Computed values

## B2AsSb (space group R3m), +0.75% [0001] uniaxial strain
GGA-PBEsol results
volume: 15.8 Å³ per atom

## antifluorite K2Te
GGA-PBEsol results
volume: 44.3 Å³ per atom
lab value: volume = 45.15 Å³/atom (diffraction)

## beta-MoB2 (space group R-3m), (0001)-plane biaxial strain: +1.5%
PET-OMat-S (machine-learned potential) results
volume: 9.4 Å³ per atom
lab value: unstrained MoB2 (P6/mmm): volume = 8.27 Å³/atom (diffraction)

## bcc Nb, under 1.5 GPa pressure
GGA-PBE results
volume: 18.0 Å³ per atom
lab value: Nb (Im-3m) at ambient pressure: volume = 18.07 Å³/atom (diffraction)

## RhTe (space group P63/mmc)
SevenNet-0 (machine-learned potential) results
volume: 20.5 Å³ per atom
lab value: volume = 19.51 Å³/atom (diffraction)

## Ti3AlC (space group Pm-3m)
GGA-PBEsol results
volume: 14.2 Å³ per atom

## NaReO4 (space group I41/a)
GGA-PBEsol results
volume: 13.9 Å³ per atom

## TiAl3 (space group Cmmm)
PET-OMAD-S (machine-learned potential) results
volume: 15.8 Å³ per atom

## zincblende CdTe (space group F-43m), (001)-plane biaxial strain: +1.5%
PET-OMat-S (machine-learned potential) results
volume: 36.7 Å³ per atom
lab value: unstrained CdTe (F-43m): volume = 34.01 Å³/atom (diffraction)

## GaCl3 (space group R-3c)
DFT-LDA results
volume: 19.9 Å³ per atom
lab value: GaCl3 (C2/m): volume = 29.31 Å³/atom (diffraction)

## hexagonal MgB2
GGA-PBE results
volume: 9.6 Å³ per atom
lab value: volume = 9.68 Å³/atom (diffraction)

## cubic AlP
r²SCAN results
volume: 20.6 Å³ per atom

## WP (space group P-6m2)
PET-OMAD-S (machine-learned potential) results
volume: 14.2 Å³ per atom
lab value: WP (Pnma): volume = 14.39 Å³/atom (diffraction)

## wurtzite BeTe (space group P63mc)
DFT-LDA results
volume: 21.4 Å³ per atom

## rock-salt PbSe (space group Fm-3m), at 4 GPa
GGA-PBE results
volume: 27.9 Å³ per atom
lab value: PbSe (Fm-3m) at ambient pressure: volume = 28.71 Å³/atom (diffraction)

## Sr2Bi (space group I4/mmm)
DFT-LDA results
volume: 36.3 Å³ per atom
lab value: volume = 36.98 Å³/atom (diffraction)